Computed values

[r2SCAN+U] In3 Mo1 O6 (Ia3̄, #206): volume per atom = 12.9 Å³/atom
[r2SCAN+rVV10] Ag2 Mo1 Pt1 Te6 (P3m1, #156): volume per atom = 26.7 Å³/atom
[r2SCAN+rVV10] La1 Lu1 Te3 (P4/mmm, #123): volume per atom = 32.8 Å³/atom
[PBEsol] Co3 Rh5 (C2/m, #12): volume per atom = 12.7 Å³/atom
[r2SCAN] monoclinic TlGaSe₂: volume per atom = 28.6 Å³/atom; vs observed: volume 28.00 Å³/atom (diffraction)
[PBEsol] Co3 N1 Nb4 V1 (R3̄m, #166): volume per atom = 13.0 Å³/atom
[r2SCAN+U] Al1 Cr1 Cu1 O4 (C2/c, #15): volume per atom = 9.8 Å³/atom
[r2SCAN] Fe4 Ge3 (R3̄m, #166): volume per atom = 13.8 Å³/atom
[r2SCAN+rVV10] K1 S1 Sc1 Te1 (R3m, #160): volume per atom = 27.0 Å³/atom
[r2SCAN+rVV10] Be1 Mg1 S2 (Pmn2₁, #31): volume per atom = 16.0 Å³/atom
[r2SCAN] Co7 Dy2 Mn3 (P3̄m1, #164): volume per atom = 14.2 Å³/atom
[r2SCAN] Ca1 Ge2 In1 Ru1 (I4/mmm, #139): volume per atom = 21.0 Å³/atom
[r2SCAN] Mn2 Si1 V1 (Fm3̄m, #225): volume per atom = 11.2 Å³/atom
[r2SCAN+rVV10] B1 P1 Se3 Te1 (P1, #1): volume per atom = 26.7 Å³/atom
[r2SCAN] Cr1 Ir2 (I4/mmm, #139): volume per atom = 13.8 Å³/atom
[r2SCAN+rVV10] Au1 Bi4 Ni1 Sn2 (P2₁/m, #11): volume per atom = 26.6 Å³/atom